ordered In0.5Ga0.5N [P3m1] | HSE06@PBE | computed band gap: 1.16 eV [experiment: In0.5Ga0.5N (alloy, wurtzite, P63mc): band gap 1.75 eV (film, 295 K, optical absorption)]
cadmium vanadium oxide (CdVO3) [Pnma] | DFT (r2SCAN) | computed gap between filled and empty bands at the mesh's k-points, which can be wider than the band gap (0 if under 0.1 eV): 0.86 eV
Pt-Al compound Pt2Al3 [P-3m1] | DFT-PBE | lowest optical phonon at the zone centre (negative if imaginary): 105.2 cm⁻¹
barium cadmium antimonide (BaCdSb2) [I4/mmm], biaxial ε∥ = -4.5%, (001) plane | DFT-PBEsol | strain normal to the (001) plane: 4.439 %
tungsten molybdenum sulfide (W2MoS9) [Cmmm], at 0.5 GPa | DFT-PBEsol | volume: 27.1 Å³ per atom
GeSi3O8 [Immm] | DFT-PBEsol | longest distance from Ge to its first shell of neighbours: 1.883 Å
Zr-W compound ZrW2 [Fd-3m], uniaxial strain ∥ [111]: +2.4% | EAM (force field) | volume: 18.7 Å³ per atom [experiment: unstrained ZrW2 (Fd-3m): volume 18.51 Å³/atom (diffraction)]
fluorite-type MgF2 | DFT (LDA) | computed smallest direct gap: 7.220 eV [experiment: MgF2 (P42/mnm): band gap 12.0 eV]